Calculated properties

Within PET-OMAD-S (machine-learned potential), ScGaAl2N4 (Cmmm) is found to have a mean atomic volume of 9.4 Å^3/atom. SrCaGe2Se4 (P2/m) (+1.2% biaxial strain in the (001) plane) was studied in r²SCAN, where its mean atomic volume equals 26.1 Å^3/atom. Experiment gives SiS2 (I-42d) at ambient pressure a volume of 21.34 Å³/atom (diffraction). SiS2 (P3_221) (at 1.5 GPa) was studied in HSE, where its mean atomic volume equals 20.9 Å^3/atom. Within GGA-PBEsol, Cr7Ge (Pm-3) is found to have a mean atomic volume of 11.5 Å^3/atom. Mg2Cd3O5 (Imm2) was studied in GGA-PBEsol, where its mean atomic volume equals 14.2 Å^3/atom. SnI2 (P3m1) was studied in LDA, where its mean atomic volume equals 37.7 Å^3/atom. Within PET-MAD-S 1.6 (machine-learned potential), CuInAl3GaO8 (R3m) (-1% biaxial strain in the (0001) plane) is found to have a mean atomic volume of 10.0 Å^3/atom. In5NP2As2 (R3m) (at 3 GPa) was studied in LDA, where its mean atomic volume equals 23.0 Å^3/atom. Within r²SCAN, RbKAu2SeS (Amm2) (-1% biaxial strain in the (001) plane) is found to have a mean atomic volume of 30.0 Å^3/atom. Within PET-OMat-S (machine-learned potential), In3GaN4 (R3m) is found to have a mean atomic volume of 15.0 Å^3/atom. Within HSEsol+SOC, AuInSe4 (C2/m) is found to have a mean atomic volume of 23.5 Å^3/atom. Within MACE-MPA-0 (machine-learned potential), Sc3ZnAl2 (P4/mmm) (-3% biaxial strain in the (110) plane) is found to have a mean atomic volume of 18.3 Å^3/atom. Within SevenNet-l3i5 (machine-learned potential), RuPd2NiGe2 (P-4m2) is found to have a mean atomic volume of 14.7 Å^3/atom. TiRuAuSn (I-4m2) was studied in OFR2, where its mean atomic volume equals 16.3 Å^3/atom. Within HISS, Ti4Se5 (I4/m) is found to have a mean atomic volume of 18.9 Å^3/atom. Within r²SCAN, FrRb2Ag3Bi2 (R-3m) is found to have a mean atomic volume of 36.6 Å^3/atom. Within HSE, Al3BSb4 (R3m) is found to have a mean atomic volume of 26.5 Å^3/atom. Within GGA-PBEsol, CaRuPdIn (F-43m) is found to have a mean atomic volume of 17.7 Å^3/atom. Rb4H3Cl (Pm-3m) was studied in r²SCAN, where its mean atomic volume equals 31.0 Å^3/atom. Within OFR2, Ti2VAg (P4_2/mmc) is found to have a mean atomic volume of 15.5 Å^3/atom. Experiment gives unstrained TiNBr (Pmmn) a volume of 18.26 Å³/atom (diffraction). Within vdW-DF-cx, TiNBr (R-3m) (-2% uniaxial strain along [11-20]) is found to have a mean atomic volume of 15.9 Å^3/atom. TaRhIrAl (Pmmm) was studied in HSEsol, where its mean atomic volume equals 14.6 Å^3/atom. Na2MgZrSe4 (P2/m) (+0.5% biaxial strain in the (010) plane) was studied in GGA-PBEsol, where its mean atomic volume equals 22.8 Å^3/atom. CrB-type YSi (-0.8% uniaxial strain along [100]) was studied in OFR2, where its mean atomic volume equals 21.2 Å^3/atom. Within EAM (force field), Mo3Ni (Pm-3n) is found to have a mean atomic volume of 15.3 Å^3/atom. In experiments on EuBi2O4I (P4/mmm), the volume is 18.52 Å³/atom (diffraction). Within HSE, EuBi2O4I (P4/mmm) is found to have a mean atomic volume of 18.7 Å^3/atom. Ga3AlSb4 (P-4m2) was studied in GGA-PBEsol, where its mean atomic volume equals 28.7 Å^3/atom. Y2ScInN4 (P4/mmm) (+1.5% biaxial strain in the (001) plane) was studied in r²SCAN, where its mean atomic volume equals 13.7 Å^3/atom. Experimentally, unstrained NbTe2 (C2/m) has a volume of 26.20 Å³/atom (diffraction). 1T-NbTe2 (+0.75% uniaxial strain along [11-20]) was studied in rVV10, where its mean atomic volume equals 28.0 Å^3/atom. Within PBEsol+D3, NaGeAs (P3m1) is found to have a mean atomic volume of 22.8 Å^3/atom. Within GGA-PBEsol, Mg2Cd2Se3S (P1) (remark: doubtful: two programs disagree under PBEsol) is found to have a mean atomic volume of 24.7 Å^3/atom. Within LDA, SrCuGe3 (I4mm) is found to have a mean atomic volume of 18.9 Å^3/atom.